1. GaAl₅P₆ (P3m1): DFT (PBE) directionally averaged hole effective mass (harmonic mean) 0.335 m0
2. InAlBN₃ (P3m1): r2SCAN meta-GGA volume 11 Å3/atom
3. CdSnO₃ (C2/m): DFT-LDA minimum optical phonon frequency ω_min at the Γ point (imaginary modes negative) -92.63 1/cm
4. Sb2Te3, sheet: DFT (PBE) conduction band minimum below the vacuum level 4.0 eV
5. LuScN₂ (C2/m): PET-OMAD-S (machine-learned potential) (remark: without LO-TO splitting) highest Γ-point phonon frequency 607 1/cm
6. GeSi₃ (R3m), at 3 GPa: DFT-LDA (remark: without LO-TO splitting) highest Γ-point phonon frequency 519 1/cm; vs experimental value: Si0.75Ge0.25 (diamond-type random alloy, Fd-3m): highest zone-centre phonon = 502 cm⁻¹ (film, 300 K, Raman scattering)
7. In₂Ga₂PSbAs₂ (C2), at 2 GPa: DFT (PBE) unit cell dimension a 13.16 Å, unit-cell edge length b 5.968 Å, unit-cell edge length c 5.970 Å, volumetric mass density 5.311 g cm⁻³, average nearest-neighbor distance 2.481 Å, shortest center-to-vertex distance in the Sb coordination polyhedron 2.633 Å
8. TiMo2PtS8 (P3m1): PBE+D3(BJ) E_f -0.8 eV atom⁻¹
9. wurtzite GaP, +2.4% uniaxial strain along [11-20], other dimensions held: r2SCAN+D4 directionally averaged hole effective mass (harmonic mean) 0.277 m0, strain energy 5.773 meV per atom, uniaxial stress (tension positive) 3.951 GPa; vs experimental value: unstrained GaP (cubic, F-43m): hole mass = 0.6 m_e
10. willemite-II Si₃N₄ (I-43d), +1% biaxial strain in the (001) plane: PBE0@PBE calculated minimum direct band gap 6.386 eV; vs experimental value: unstrained Si3N4 (Fd-3m): band gap = 4.85 eV (powder, soft X-ray emission and absorption)
11. HfMoN₂ (P-6m2), +0.8% uniaxial strain along [1-100]: DFT (PBEsol) volume 12 Å3/atom
12. TiC (P-6m2): MACE-MPA-0 (machine-learned potential) energy relative to the rock-salt phase 593.4 meV per atom
13. delta-TiN: DFT (PBEsol) E_f -2.0 eV atom⁻¹; vs experimental value: formation enthalpy = -338 kJ/mol (cubic, 298 K)
14. MgCd₂CuO₄ (P3m1): MACE-MPA-0 (machine-learned potential) Voigt–Reuss–Hill shear modulus 20.89 GPa, Young's modulus (Voigt–Reuss–Hill average) 58.34 GPa, elastic constant C11 124.8 GPa, elastic constant C12 78.60 GPa, elastic constant C13 70.36 GPa, elastic constant C33 160.5 GPa
15. Ti₃Hf₂C₂N₃ (R3m), +2.4% biaxial strain in the (0001) plane: PET-OMat-S (machine-learned potential) volume 11 Å3/atom
16. Sr2TiSnO6 (I4/m): r2SCAN meta-GGA E_f -3.0 eV atom⁻¹